First-principles data

- AgNi2W (P4/mmm, No. 123): r2SCAN theoretical band-gap energy 0.00 eV
- Zn4CdSe2Te3 (R3m, No. 160), +2% axial strain in the [1-100] direction: PET-OMat-S (machine-learned potential) (remark: without LO-TO splitting) top zone-centre optical mode 211 cm-1
- Ta3Nb (Cmcm): PET-OMAD-S (machine-learned potential) (remark: without LO-TO splitting) top zone-centre optical mode 189 cm-1
- Fe2GdSi2 (I4/mmm, No. 139): SevenNet-l3i5 (machine-learned potential) (remark: without LO-TO splitting) top zone-centre optical mode 396 cm-1
- Au2AgZn (Cmmm): SCAN+rVV10 cell volume per atom 16.1 Å³ per atom
- SrAg2GaIn (Imm2): PBEsol intrinsic resistivity at 300 K 23.2 μΩ·cm
- Mo2ReNbSe8 (Pmm2, No. 25), +1.5% biaxial strain parallel to (010): rev-vdW-DF2 density of states N(E) averaged over approximately EF ± 0.4 eV 0.439 states/eV per atom
- TiSi3C4 (P3m1, No. 156), [1-100] axis strained by +2.4%, remaining dimensions unchanged: HSE06 theoretical minimum direct energy gap 2.224 eV
- InSc3O6 (R-3, No. 148): AM05 cell volume per atom 12.3 Å³ per atom
- In2Ag3I5 (C2/m, No. 12): r2SCAN (remark: doubtful) directionally averaged hole effective mass (harmonic mean) 0.701 m₀
- BiTaNa2O6 (R3, No. 146), -1.6% biaxial strain parallel to (10-10): r2SCAN (remark: without LO-TO splitting) top zone-centre optical mode 847 cm-1
- In2TlCsI4 (P2/m, No. 10), -0.5% axial strain in the [010] direction: PBEsol theoretical band-gap energy 1.72 eV
- MgPb3O4 (P-43m): HSE06 electron effective mass 0.72 m₀
- Cu3Cr (Pm-3m, No. 221): rVV10 (remark: not the ground state) frequency of the lowest Γ-point optical mode (negative values denote imaginary frequencies) 159.8 cm-1
- In2Ga3AlP2As4 (P1): MACE-MPA-0 (machine-learned potential) cell volume per atom 24.5 Å³ per atom
- SiS2 (Pnnm, No. 58): SCAN theoretical minimum direct energy gap 1.349 eV
- NiZrP (P6_3/mmc, No. 194): PBEsol+DMFT max. long-lived d moment (PM state) 0.052 Bohr magnetons, largest instantaneous d-shell moment m_inst 0.986 Bohr magnetons, quasiparticle mass enhancement factor m*/mb 1.096
- NbAlO4 (I-4m2, No. 119), -1% biaxial strain parallel to (001): PBEsol energy relative to the unstrained structure 2.568 meV per atom, mean in-plane stress σ∥ (positive = tensile) -3.384 GPa
- FeCoTe2 (P-3m1): LDA cell volume per atom 16.7 Å³ per atom
- Mg5CaP4 (P-3m1, No. 164), ε_biax = +2.4% in the (0001) plane, all other strains zero: PBEsol energy relative to the unstrained structure 11.39 meV per atom, mean in-plane stress σ∥ (positive = tensile) 3.574 GPa
- CrPrO3 (R-3c, No. 167): SCAN+rVV10 magnetic moment 1.00 μB/atom
- Al2Ga2Te5S (Cm, No. 8): MACE-MPA-0+D3(BJ) (machine-learned potential) (remark: doubtful: this method may have relaxed the cell to another structure than the given one) maximum phonon frequency at Γ (simulation cell) 317.2 cm-1, ΔE_mix vs. Cmc21 GaAlS3 and Cmc21 GaAlTe3 20.81 meV per atom
- LiIBr2 (R-3m): HSE06 theoretical band-gap energy 1.74 eV
- Ir2Al2Ge (P-3m1): HISS bulk elastic modulus 211 GPa
- CdMg3Te4 (P-43m, No. 215), pressure: 4 GPa: r2SCAN a 6.300 angstrom, density 4.620 g/cm^3, mean NN distance 2.721 angstrom, shortest Te–neighbor distance in the first coordination shell 2.714 angstrom, maximum first-shell bond length around tellurium 2.770 angstrom, volumetric change -8.276 %
- GaAuCaSr (R3m, No. 160): r2SCAN enthalpy of formation -0.58 eV atom⁻¹
- Al2CuLiSe4 (I-4, No. 82): PBEsol elastic-constant Debye temperature TD 278.0 K
- Sc2PbS4 (R-3m, No. 166): r²SCAN+rVV10+SOC enthalpy of formation -1.72 eV atom⁻¹
- Zn2InGa3O8 (R-3m): LDA theoretical minimum direct energy gap 2.130 eV
- ScBiO3 (Cc), -1.5% biaxial strain in the (001) plane: r2SCAN cell volume per atom 13.5 Å³ per atom; vs measured: unstrained ScBiO3 (C2): volume = 13.73 Å³/atom (diffraction)
- Sn5GeSi4C2 (Cm, No. 8), +1% biaxial strain parallel to (001): HSEsol cell volume per atom 21.4 Å³ per atom
- InHgMoF6 (P312, No. 149): LDA (remark: doubtful: it relaxed to a cell whose proportions differ from the given one's by over 8%) highest spin moment of any atom 0.850 Bohr magnetons